{"formula": "Ti2VC3", "sg": "I4/mmm", "xc": "GGA-PBEsol", "second-order elastic constant C33 [GPa]": 610.8, "second-order elastic constant C44 [GPa]": 187.9, "direction-averaged Drude plasma frequency [eV]": 4.470, "ab-plane unscreened plasma frequency [eV]": 4.367, "free-carrier plasma energy in the c direction [eV]": 4.670, "direction-averaged resistivity scaling figure of merit (ρ0λ) [10⁻¹⁶ Ω m²]": 11.64}
{"formula": "AlAg", "sg": "P3m1", "case": "keeping the AlCu lattice", "xc": "GGA-PBE", "density of states within about 0.2 eV of the Fermi energy [states/eV per atom]": 0.245}
{"formula": "nitratine (NaNO3)", "sg": "R-3c", "xc": "PBE0@PBE", "computed minimum vertical band gap [eV]": 6.325}
{"formula": "NiB", "sg": "Cmcm", "case": "(001) plane strained biaxially by +1%", "xc": "GGA-PBEsol", "unit-cell parameter a [angstrom]": 2.923, "b-axis lattice constant [angstrom]": 7.375, "lattice constant c [angstrom]": 2.940, "density [g/cm3]": 7.284, "average nearest-neighbor distance [angstrom]": 1.942, "shortest Ni–neighbor distance in the first coordination shell [angstrom]": 2.102, "observed": "NiB (oC8, Cmcm): a = 2.93 Å (on the paper's own axes); unstrained NiB (CrB type, Cmcm): density 7.13 g/cm³"}
{"formula": "body-centered cubic Li", "case": "(001) plane strained biaxially by -1.5%", "xc": "r²SCAN", "density of states within about 0.2 eV of the Fermi energy [states/eV per atom]": 0.439, "mean carrier speed at the Fermi energy [10⁵ m/s]": 9.278, "direction-averaged Drude plasma frequency [eV]": 6.970, "ab-plane unscreened plasma frequency [eV]": 6.983, "free-carrier plasma energy in the c direction [eV]": 6.944, "direction-averaged resistivity scaling figure of merit (ρ0λ) [10⁻¹⁶ Ω m²]": 9.634, "observed": "unstrained Li (Im-3m): plasma energy 6.4 eV (by fitting optical data)"}
{"formula": "ScAl2N3", "sg": "P3m1", "xc": "HSE", "computed Eg [eV]": 4.16}
{"formula": "MgZn2O3", "sg": "I4/mmm", "xc": "GGA-PBEsol", "unit-cell parameter a [angstrom]": 3.009, "lattice constant c [angstrom]": 12.73, "density [g/cm3]": 5.854, "average nearest-neighbor distance [angstrom]": 2.117, "shortest O–neighbor distance in the first coordination shell [angstrom]": 2.109, "maximum distance from O to its first-shell neighbors [angstrom]": 2.131}
{"formula": "wurtzite AlN", "case": "(0001) in-plane biaxial strain of +4.5%, no out-of-plane cell relaxation", "xc": "LDA (VWN)", "hole effective mass mh* harmonically averaged over directions [m0]": 0.618}
{"formula": "wurtzite CdSe", "xc": "PBE0", "computed Eg [eV]": 2.05, "observed": "band gap 1.74 eV (300 K)"}
{"formula": "BePbSnSe3", "sg": "P3m1", "xc": "PET-OMAD-S (machine-learned potential)", "ΔEf [eV atom⁻¹]": -0.37}
{"formula": "Ba2N", "sg": "R-3m", "case": "+1% biaxial strain in the (0001) plane", "xc": "optB88-vdW", "volume [A^3/atom]": 33.8, "observed": "unstrained Ba2N (R-3m): volume 35.03 Å³/atom (293 K, diffraction)"}
{"formula": "LaPt5", "sg": "P6/mmm", "xc": "GGA-PBEsol", "(ρλ)_c [10⁻¹⁶ Ω m²]": 7.131}
{"formula": "A15 Nb3Au", "case": "keeping the Nb3Ga lattice", "xc": "GGA-PBEsol", "average nearest-neighbor distance [angstrom]": 2.636, "average Au-site bond length (12 nearest neighbors) [angstrom]": 2.863}
{"formula": "antifluorite Li2Se", "xc": "GGA-PBEsol", "unit-cell parameter a [angstrom]": 5.938, "density [g/cm3]": 2.946, "average nearest-neighbor distance [angstrom]": 2.571, "shortest Li–neighbor distance in the first coordination shell [angstrom]": 2.571, "maximum distance from Li to its first-shell neighbors [angstrom]": 2.571, "observed": "a = 6.017 Å (295 K), density 2.83 g/cm³ (fluorite, X-ray)"}
{"formula": "CdCSe3", "sg": "R-3c", "xc": "SevenNet-0+D3(BJ) (machine-learned potential)", "compression modulus [GPa]": 47}
{"formula": "cristobalite-type BAsO4", "case": "(001) plane strained biaxially by +0.5%", "xc": "r²SCAN+D3(BJ)", "computed minimum vertical band gap [eV]": 5.946}